r2SCAN meta-GGA gives Ti₂CuAl (P4/mmm) an E_form of -0.27 eV per atom.

GGA-PBEsol predicts that Pd2AuAgSn (P3m1) has an E_form of -0.19 eV per atom.

r2SCAN meta-GGA gives L12 Pt₃Sn (remark: doubtful: it includes the strain energy of another functional's geometry) an E_form of -0.40 eV per atom. Experiment gives Pt3Sn (Pm-3m) a formation enthalpy of -200 kJ/mol (give or take 0.022, at 298 K, by direct calorimetry).

GGA-PBE gives CaF2-type PtGa₂ an E_form of -0.57 eV per atom.

PET-OMAD-S (machine-learned potential) gives CsCl-type LuHg (Pm-3m) an E_form of -0.57 eV per atom.

GGA-PBEsol gives TaAgCo2 (P4/mmm) an E_form of 0.04 eV per atom.

DFT-LDA gives LiGaSe₂ (lithium gallium selenide) (I4̄2d) an E_form of -0.89 eV per atom.

GGA-PBE gives TiTaRu₂ (P6̄m2) (remark: doubtful: it includes the strain energy of another functional's geometry) an E_form of -0.13 eV per atom.

r2SCAN meta-GGA gives VTaC2 (P-6m2) an E_form of -0.51 eV per atom.

optB88-vdW gives TiMoC (I4₁md) an E_form of -0.45 eV per atom.

GGA-PBE predicts that Ru₂Al₃ (I4/mmm) has an E_form of -0.68 eV per atom.

PET-OMat-S (machine-learned potential) predicts that WMoRhAl₅ (P4/mmm) has an E_form of -0.18 eV per atom.